DFT results

crystal & symmetry & system & measured & functional & remark & result \\
\hline
molybdenum diarsenide (MoAs$_{2}$) & C2/m, No. 12 & strained +2.25% in shear between [001] and [010] & - & PET-MAD-S 1.6 (machine-learned potential) & - & total energy per atom referenced to zero strain 2.289 meV atom⁻¹; shear stress σ$_{s}$ 1.855 GPa \\
intermetallic ScTi$_{5}$Ru$_{2}$Al$_{4}$ & I4mm, No. 107 & - & - & DFT (PBEsol) & - & longitudinal wave velocity of the polycrystalline aggregate 6.062 km/s; shear sound speed (polycrystalline) 2.922 km/s; θ$_{D}$ from elastic constants 391.8 K \\
intermetallic AgPt & P4/nmm, No. 129 & 4/4 superlattice & - & DFT (PBEsol) & - & N(E) within ~0.4 eV of E$_{F}$ 0.796 states/eV per atom \\
RhPI2 & P3m1 & - & - & rVV10 & - & frequency of the highest optical mode at Γ in the computed cell 412.5 cm^-1 \\
Al$_{4}$AsSe$_{3}$ & I4/mmm, No. 139 & - & - & DFT (r2SCAN) & without LO-TO splitting & top zone-centre optical mode 224 cm^-1 \\
HfZrPtSe$_{3}$STe$_{2}$ & Cm, No. 8 & - & - & PET-OMat-S+D3(BJ) (machine-learned potential) & - & Hill shear modulus 24.17 GPa; E$_{VRH}$ 59.44 GPa; frequency of the highest optical mode at Γ in the computed cell 370.3 cm^-1; VRH Poisson's ratio 0.230 \\
CdMg$_{3}$ZnS$_{2}$Te$_{3}$ & Cm, No. 8 & -2.4% biaxial strain parallel to (001) & - & DFT (PBEsol) & doubtful & total (electronic + ionic) dielectric constant 9.1 \\
lithium orthotantalate (Li$_{3}$TaO$_{4}$) & I$\bar{4}$2m, No. 121 & - & Li3TaO4 (alloy, Fm-3m): band gap = 4.65 eV & GAM & - & calculated energy gap 5.25 eV \\
rhodium gallium sulfide (RhGaS) & Pmn2$_{1}$, No. 31 & - & - & DFT (PBEsol) & doubtful: the gap is so narrow that the bands may be inverted & reciprocal of the direction-averaged inverse hole effective mass 0.268 m0 \\
Al$_{2}$SSe$_{2}$ & I4$_{1}$md, No. 109 & - & - & vdW-DF3-opt2 & doubtful: it includes the strain energy of another functional's geometry & heat of formation -0.94 eV atom⁻¹ \\
strontium peroxide (SrO$_{2}$) & Cmcm, No. 63 & under uniaxial strain of -3% in the [100] direction, other dimensions fixed & - & GAM & - & lowest optical phonon frequency at Γ (imaginary shown as negative) 68.19 cm^-1; relative permittivity ε$_{r}$ (electronic contribution, averaged over directions) 2.804; mean long-wavelength refractive index 1.675 \\
Cu$_{2}$TlAlSeS$_{3}$ & P1, No. 1 & - & - & DFT (PBEsol) & - & shear sound speed (polycrystalline) 2.220 km/s; θ$_{D}$ from elastic constants 270.7 K \\
SiP & P-3m1 & - & - & r2SCAN+D3(BJ) & - & lowest optical phonon frequency at Γ (imaginary shown as negative) 115.4 cm^-1; isotropic average of the lattice thermal conductivity tensor at 300 K 80.87 W m⁻¹ K⁻¹; 300 K lattice thermal conductivity (LTC) transverse to the c axis 118.7 W m⁻¹ K⁻¹; lattice thermal conductivity parallel to c (300 K) 5.257 W m⁻¹ K⁻¹; average lattice thermal conductivity of the isotopically pure crystal at 300 K 83.05 W m⁻¹ K⁻¹ \\
RhPt3Zn4 & P4/mmm & +3% shear strain between [100] and [001] & - & DFT (PBEsol) & - & calculated energy gap 0.00 eV \\
aluminum indium phosphide (Al$_{3}$InP$_{4}$) & Cm, No. 8 & - & - & GFN1-xTB (tight binding) & - & energy of mixing ΔE$_{mix}$ (reference states: InP and AlP, both in space group P63mc) -131.3 meV atom⁻¹ \\
intermetallic Ru$_{5}$Ga & Cmmm, No. 65 & - & - & hybrid DFT (HSE06) & without LO-TO splitting & top zone-centre optical mode 259 cm^-1 \\
LaScO3 & P21/m & - & - & DFT (PBEsol) & without LO-TO splitting & top zone-centre optical mode 601 cm^-1 \\
SnSi$_{7}$C$_{8}$ & P$\bar{4}$m2, No. 115 & - & - & PET-OMAD-S+D3(BJ) (machine-learned potential) & - & second-order elastic constant C$_{44}$ 193.6 GPa; VRH Poisson's ratio 0.197; Vickers hardness H$_{V}$ from an empirical formula 23.95 GPa; longitudinal wave velocity of the polycrystalline aggregate 10.29 km/s; shear sound speed (polycrystalline) 6.323 km/s; θ$_{D}$ from elastic constants 941.0 K \\
scandium gallium nitride (Sc$_{2}$GaN$_{3}$) & I4/mmm, No. 139 & -1% biaxial strain parallel to (001) & - & ωB97X & - & calculated E$_{g}$^dir 6.399 eV \\
palladium antimonide (Pd$_{7}$Sb) & Fm$\bar{3}$m, No. 225 & - & - & HSEsol & - & N(E) within ~0.2 eV of E$_{F}$ 0.749 states/eV per atom; Hill shear modulus 28.96 GPa; E$_{VRH}$ 82.77 GPa; second-order elastic constant C$_{11}$ 205.1 GPa; second-order elastic constant C$_{12}$ 189.8 GPa; second-order elastic constant C$_{44}$ 64.48 GPa \\
intermetallic MgPtIn & I4mm, No. 107 & - & - & WC & - & heat of formation -0.54 eV atom⁻¹ \\
CsKWO$_{2}$F$_{4}$ & Cm, No. 8 & - & - & DFT (r2SCAN) & - & volumetric mass density 4.753 g/cm³; average distance from each atom to its closest neighbor 2.101 Å; b-axis length 5.965 Å; β angle of the conventional unit cell 91.42 deg; mean separation ⟨d⟩ between potassium and its 12 closest neighbors 3.157 Å \\
magnesium mercury sulfide (MgHgS$_{2}$) & R$\bar{3}$m, No. 166 & - & - & DFT (PBEsol) & - & calculated energy gap 1.57 eV \\
GaAl$_{3}$P$_{3}$Sb & Amm2, No. 38 & - & - & SOGGA & - & heat of formation -0.30 eV atom⁻¹ \\
Fr2MnI2Cl4 & I4/mmm & +1% biaxial strain in the (001) plane & - & HSEsol & - & highest spin magnetic moment among all atomic sites 3.662 μB; total energy per atom referenced to zero strain -36.95 meV atom⁻¹; average in-plane stress (tensile positive) 0.321 GPa \\
ScAlF6 & Fm-3m & - & - & BLYP & doubtful: it includes the strain energy of another functional's geometry & heat of formation -4.09 eV atom⁻¹ \\
zinc bismuth fluoride (ZnBi$_{2}$F$_{8}$) & C2/m, No. 12 & - & - & BLYP+U & - & calculated E$_{g}$^dir 4.906 eV \\
germanium diselenide (GeSe$_{2}$) & Pbcn, No. 60 & - & - & HISS & - & cell volume per atom 24.4 Å^3/atom \\
NbZr2Zn3 & P4/mmm & - & - & HISS & - & lowest optical phonon frequency at Γ (imaginary shown as negative) 110.2 cm^-1 \\
InGa$_{2}$N$_{2}$As & P3m1, No. 156 & at 10 gigapascals & - & DFT (PBEsol) & - & N(E) within ~0.2 eV of E$_{F}$ 0.094 states/eV per atom \\
intermetallic SnCu & R$\bar{3}$m, No. 166 & - & - & hybrid DFT (HSE06) & doubtful: it includes the strain energy of another functional's geometry & heat of formation 0.14 eV atom⁻¹ \\
NaCuSe & Cmcm & at 4 GPa & - & r2SCAN+D3(BJ)-ATM & - & calculated E$_{g}$^dir 2.162 eV \\